Computed values

Compound & Symmetry & Method & Atomic volume [Å³/atom] & observed \\
\hline
BHO$_2$ & Cc & r²SCAN+D4 & 6.9 & BHO2 (P21/c): volume = 8.88 Å³/atom (diffraction) \\
PPdRbS$_4$ & I4/mcm & r²SCAN+rVV10 & 28.7 & - \\
CsTe$_2$Y$_3$Zn$_4$ & R$\bar{3}$m & DFT-r2SCAN & 27.7 & - \\
AlNaO$_4$Si & I$\bar{4}$ & DFT-PBEsol & 13.4 & AlNaO4Si (P32): volume = 13.44 Å³/atom (300 K, diffraction) \\
Li2ScCu2As2 & R-3m & DFT-PBEsol & 14.4 & - \\
Be$_2$Ru & Fd$\bar{3}$m & DFT-r2SCAN & 9.5 & - \\
Rh3H8 & I4/mmm & DFT-r2SCAN & 6.7 & - \\
CsHgScSe$_3$ & Cmcm & r²SCAN+rVV10 & 29.1 & - \\
BiCdIO$_2$ & I4mm & r²SCAN+rVV10 & 20.4 & - \\
H$_6$LaNi$_3$ & R$\bar{3}$m & DFT-r2SCAN & 8.3 & - \\
Bi$_3$ClS$_2$Se$_2$ & C2/m & r²SCAN+D4 & 27.3 & - \\
Mg$_4$Sb$_2$SrTe$_2$ & R$\bar{3}$m & optB86b-vdW & 28.5 & - \\
OSiSr$_3$ & C222$_1$ & DFT-HSE06 & 25.8 & OSiSr3 (Pnma): volume = 25.54 Å³/atom (diffraction) \\
Bi$_2$LaPd & P4/nmm & DFT-r2SCAN & 27.6 & - \\
La$_2$NSb & P4/nmm & r²SCAN+rVV10 & 26.8 & - \\
CaLaO2I & Cmcm & DFT-HSE06 & 23.4 & - \\